First-principles data

compound & space group & case & measured & theory & remark & result \\
\hline
Te-I & - & - & volume 33.94 Å³/atom (diffraction) & PET-MAD-S 1.6 (machine-learned potential) & - & cell volume per atom 36.5 A^3/atom \\
hexagonal close-packed Zr & - & - & - & DFT-r2SCAN & - & electronic density of states near the Fermi level (within about 0.4 eV) 0.952 states/eV per atom \\
Mg2TiGeO6 & #146 & neutral F_{i}, vs. pure elements, 40 atoms/cell & - & SevenNet-l3i5 (machine-learned potential) & - & energy of formation 0.48 eV \\
AgGaO2(110) surface & #122 & 5.4 Å thick film & - & DFT-PBEsol & - & E_vac − E_VBM 6.01 eV \\
MgCd4ZnSe6 & #6 & Te_{Se} (site 2 of 6), on 1 of 12 sublattice sites & - & TPSS & doubtful: it includes the strain energy of another functional's geometry & substitutional energy 0.56 eV \\
K2HCl & R-3m & - & - & DFT-PBE & without LO-TO splitting & maximum zone-center phonon frequency (no LO-TO splitting) 580 1/cm \\
TiNiSi2 & #123 & neutral Si_{Ti}, 32-atom simulation cell & - & DFT (LDA) & - & electronic density of states near the Fermi level (within about 0.4 eV) 0.495 states/eV per atom \\
NiAs-type NiBi(10-10) surface & - & 10.7 Å thick film & - & DFT-PBEsol & - & mean nearest-neighbour (NN) spacing 2.596 angstrom; vertical distance between the film's topmost and bottommost nuclei 9.212 angstrom; closest atom–atom distance 2.518 angstrom \\
Ta2N(110) surface & #141 & 7.7 Å thick film & - & DFT (LDA) & - & electronic density of states near the Fermi level (within about 0.2 eV) 0.742 states/eV per atom \\
η-AuSn4 & Ccce & (110) surface, 11.6 Å film & - & DFT-PBE & - & theoretical electronic band gap 0.00 eV \\
ZnCdHfGeO6 & #146 & - & - & DFT-PBE & - & harmonic mean of the directional hole effective masses 2.175 m_e; ΔH_mix relative to Zn2HfGeO6 (R3) and Cd2HfGeO6 (R3) 21.69 meV per atom \\
SnSSe & #12 & isolated sheet, layer count 2 & - & r²SCAN+D3(BJ) & - & E_vac − E_VBM 6.46 eV \\
Ir2SbAsS2 & P21 & (001) surface, 5.9 Å film & - & DFT-PBEsol & - & E_vac − E_VBM 4.95 eV \\
rutile (TiO2) & - & (100) slab, 6.9 Å thick film & TiO2 (P42/mnm): ionisation energy 7.57 eV (single crystal, (001) face, UPS work function plus XPS valence-band edge) & DFT-PBE & - & E_vac − E_VBM 7.76 eV \\
Ti3F6Br4Cl2 & #12 & - & - & r²SCAN+D3(BJ)-ATM & doubtful & average electron effective mass 1.50 m_e \\
BaAg2Ga & #166 & - & - & MACE-MPA-0 (machine-learned potential) & - & cell volume per atom 27.4 A^3/atom \\